Computed values

PBE run on hexagonal CdNiCs6O2 in P-6m2, hexagonal finished: volume = 44.6 Å³/atom
PBE run on CdMg3O4 in P3m1 finished: energy of formation = -2.21 eV/atom
PBE run on tetragonal In2VZr2 in P4/mbm, tetragonal finished: net moment = 0.00 μB/atom
PBE+D3(BJ) run on monoclinic Sn4S3Se5 in Cm, monoclinic, biaxially strained by +1% in the (100) plane finished: volume = 24.7 Å³/atom
PBE run on defect chalcopyrite In2CdTe4 in I-4, tetragonal (remark: without LO-TO splitting) finished: top optical phonon = 163 cm-1; vs lab value: In2CdTe4 (I-42m): highest zone-centre phonon = 169 cm⁻¹ (infrared reflectivity)
MACE-MPA-0 (machine-learned potential) run on trigonal Zn2MgSe3 in P3m1, trigonal finished: volume = 24.9 Å³/atom
PBE run on Hf2Zr3N5 in R-3m, +1% uniaxial strain along [010] finished: lattice constant a = 3.239 Å, lattice constant c = 39.52 Å, density = 9.665 g/cm³, mean distance to the nearest neighbour = 2.272 Å, shortest distance from Zr to its first shell of neighbours = 2.287 Å, longest distance from Zr to its first shell of neighbours = 2.325 Å
PBE run on HfZrTi2O8 in Amm2 (remark: doubtful) finished: mean electron mass = 1.02 m_e
MACE-MPA-0 (machine-learned potential) run on tetragonal NbTiO4 in I-4m2, tetragonal, +1.5% uniaxial deformation along [001] finished: volume = 12.6 Å³/atom
PBE run on orthorhombic Ta2O5 in Pmmn, orthorhombic, biaxially strained by -2.25% in the (100) plane finished: mean electron mass = 0.41 m_e
LDA run on cubic Ru in Fm-3m, cubic finished: bulk modulus = 356 GPa; vs lab value: Ru (P63/mmc): bulk modulus = 316 GPa
r2SCAN run on hexagonal ZnLiSb, P = 1.5 GPa finished: volume = 19.7 Å³/atom
SevenNet-l3i5 (machine-learned potential) run on Ba2HgFeS4 in P4/mmm, -0.5% biaxial strain in the (110) plane finished: energy relative to the unstrained cell = 0.374 meV/atom, mean in-plane stress, positive in tension = -0.405 GPa
GW (G0W0 from PBE) run on orthorhombic MgNaHBr2 in Pmmm, orthorhombic finished: computed band gap = 5.67 eV
PBE run on orthorhombic CuNi in Cmmm, orthorhombic (remark: doubtful) finished: density of states within about 0.2 eV of the Fermi level = 0.910 states/eV per atom
PBE run on rhombohedral Ga7N2As5 in R3m, rhombohedral finished: energy of formation = -0.12 eV/atom